Simulation summary

Formula & Space group & System & Functional & Remark & Calculated smallest direct gap [eV] & measured \\
\hline
arsenopyrite (FeAsS) & - & -4.5% biaxial strain in the (100) plane, other dimensions held & HSEsol & doubtful & 1.739 & unstrained FeAsS (P21/c): band gap 0.78 eV \\
LiBr & P63/mmc & -1% biaxial strain in the (10-10) plane & PBE0 & - & 6.808 & unstrained LiBr (Fm-3m): band gap 7.6 eV \\
ZrS$_2$ & - & nanosheet & MS2 & - & 2.022 & - \\
GaAl$_2$InSc$_4$N$_8$ & P2/m, monoclinic & +2% uniaxial strain along [010] & HSE03 & - & 1.791 & - \\
PbCl2-type BaI$_2$ & - & +2.25% uniaxial strain along [100], other dimensions held & r2SCAN+D3(BJ) & - & 3.936 & - \\
Ga$_4$PAs$_3$ & Amm2, orthorhombic & - & HSE06 hybrid DFT & - & 1.481 & Ga4PAs3 (alloy, F-43m): band gap 1.72 eV (film, photoluminescence) \\
GeSi$_3$O$_8$ & C2, monoclinic & +1% biaxial strain in the (001) plane, other dimensions held & DFT (PBE) & - & 4.624 & - \\
ZrSiO$_4$ & F$\bar{4}$3m, cubic & - & AM05 & - & 5.509 & - \\
K$_2$Te & Fm$\bar{3}$m, cubic & - & DFT-LDA & - & 2.278 & - \\
LiGaSSe & I212121 & - & HSE06 hybrid DFT & - & 3.443 & - \\
MgZnIn4O8 & F-43m & - & PW91 & - & 1.405 & - \\
GaN & P6$_3$/mmc, hexagonal & at 6 GPa & rVV10 & - & 1.508 & GaN (2H, P63mc) at ambient pressure: band gap 3.39 eV (direct) \\
SnAl$_2$MgO$_6$ & R32, rhombohedral & at 4 GPa & HSE06@PBE & - & 3.363 & - \\
K$_2$SbNbO$_6$ & Pm, monoclinic & +1.5% shear strain between [100] and [010] & PBE0@PBE & - & 4.040 & - \\
NbTaLi$_2$O$_6$ & R$\bar{3}$, rhombohedral & - & GW (G0W0@PBE) & - & 4.182 & - \\
defect chalcopyrite HgGa2Se4 & I-4 & +1.5% uniaxial strain along [001] & DFT-LDA & - & 0.847 & unstrained HgGa2Se4 (thiogallate, I-4): smallest direct gap 1.95 eV (300 K, optical) \\
W2S3Se & P-3m1 & P-3m1 order with 5% unlike pairs & r2SCAN meta-GGA & - & 1.742 & - \\
LiAgAu2Br8 & P-1 & - & PBE+D3(BJ) & - & 0.583 & - \\
SnZnO2 & P4/nmm & - & HSE06@PBE & - & 2.106 & - \\
Si$_2$GeSn & P$\bar{4}$m2, tetragonal & -1% biaxial strain in the (001) plane & revPBE & - & 0.238 & - \\
AlInN$_2$ & P3m1, trigonal & on the lattice of InGaN2 & GW (G0W0@PBE) & - & 1.743 & Al0.5In0.5N (alloy, wurtzite, P63mc): optical gap 2.56 eV (film, sputtered on sapphire, degenerate n-type 10^20-10^21 cm-3, Burstein-Moss shifted) \\
Ba2BiTaSe6 & Fm-3m & - & HSE06@PBE & - & 1.437 & - \\
GaCuAsCl & I2$_1$2$_1$2$_1$, orthorhombic & - & HSE06 hybrid DFT & doubtful: the step to a band edge, which was taken from another method's bands, may not hold here & 1.376 & - \\
GaAl6P7 & R3m & on the lattice of GaAl6As7 & DFT (PBE) & - & 1.497 & - \\